Simulation summary

## C6H4Br2O2Se [Pc], at 0.5 GPa
HSE06+D3(BJ) results
remark: doubtful
reciprocal of the direction-averaged inverse hole effective mass: 4.318 mₑ

## zirconium niobium titanium germanide (Zr3NbTi2Ge4) [Amm2], -1.6% biaxial strain in the (100) plane
DFT (r2SCAN) results
R at 589 nm: 49.12 %
real part of the complex refractive index at 589 nm: 3.417
absorption index k at 589 nm: 2.712
real part of the complex refractive index at 193 nm: 2.271
absorption index k at 193 nm: 2.543

## cobalt nitride (CoN) [F-43m]
DFT (r2SCAN) results
R at 589 nm: 67.55 %
absorption index k at 589 nm: 4.252
real part of the complex refractive index at 193 nm: 1.253

## Co2TaSi2 [I4/mmm]
PET-OMat-S (machine-learned potential) results
volume per atom: 12.8 Å^3/atom

## lead niobium tin oxide (Pb2NbSnO6) [P4/mmm]
DFT (r2SCAN) results
remark: doubtful
near-Fermi-level density of states (DOS, window half-width ≈ 0.2 eV): 0.447 states/eV per atom

## intermetallic AgSnBi [P-43m]
DFT-PBEsol results
volume per atom: 26.5 Å^3/atom

## intermetallic Ag4Pb [C2/m]
MS-PBEl results
formation enthalpy: 0.06 eV/atom

## MgCdBe2S4 [P3m1]
DFT-PBEsol results
reciprocal of the direction-averaged inverse hole effective mass: 0.571 mₑ
G_H: 20.40 GPa
modulus of elasticity (Hill average): 55.82 GPa
c11: 100.7 GPa
c12: 46.34 GPa

## ordered Hg0.5Cd0.5Se0.5Te0.5 [Pmn2_1], on the lattice of HgZnSeTe
hybrid DFT (HSE06) results
calculated E_gap: 0.71 eV

## Ag7Cd [Fm-3m]
DFT (r2SCAN) results
calculated E_gap: 0.00 eV

## C6F4I2 [P2_1/c], at 0.5 GPa
optB88-vdW results
calculated smallest direct gap: 2.979 eV

## intermetallic Y3Tl [Pm-3m]
HISS results
c44: 21.36 GPa
Voigt-Reuss-Hill Poisson ratio ν_VRH: 0.311
polycrystalline longitudinal sound velocity: 3.191 km s⁻¹
transverse wave speed c_T in a polycrystalline solid: 1.670 km s⁻¹
Debye temperature derived from elastic moduli: 180.2 K

## tungsten silicide (W3Si2) [P4/mbm]
r2SCAN-L results
near-Fermi-level density of states (DOS, window half-width ≈ 0.2 eV): 0.490 states/eV per atom

## gold gallium telluride (AuGaTe2) [I-42d]
DFT (LDA) results
remark: without LO-TO splitting
maximum zone-center phonon frequency (no LO-TO splitting): 210 cm^-1

## ZnAs2Te [R3m], +0.5% biaxial strain in the (0001) plane
HSE06+D3 results
calculated E_gap: 0.90 eV

## LaMnNP [P4/nmm], spins ferromagnetic
DFT-PBEsol results
volume per atom: 14.5 Å^3/atom

## Sr3ZnO4 [Pm-3m]
TM results
remark: doubtful: so small a gap may close between the k-points
calculated E_gap: 0.03 eV

## calcium iridium gallium oxide (Ca2IrGaO6) [C2/m], -0.75% biaxial strain in the (010) plane
DFT (r2SCAN) results
magnetic moment: 0.20 μB per atom

## InB4N2As3 [R3m]
vdW-DF3-opt2 results
remark: doubtful: it includes the strain energy of another functional's geometry
formation enthalpy: 0.06 eV/atom

## intermetallic Rh4Ir6NiRu [P-1]
HSE12s results
near-Fermi-level density of states (DOS, window half-width ≈ 0.4 eV): 0.804 states/eV per atom

## CaC2-II, on the lattice of EuC2
DFT (r2SCAN) results
K_0: 43 GPa
lab value: CaC2 (CaC2-I, tetragonal, I4/mmm): bulk modulus 62 GPa (powder, in situ high-pressure XRD)

## Cs2UO2Cl4 [C2/m], +0.75% biaxial strain in the (001) plane
DFT (r2SCAN) results
longest U–neighbour distance in the first coordination sphere: 1.780 Å

## intermetallic Ru2PtAl3 [P4/mmm]
SCAN results
calculated E_gap: 0.00 eV

## mercury lead tin telluride (HgPb2SnTe4) [P2/m]
DFT-PBEsol results
volume per atom: 31.1 Å^3/atom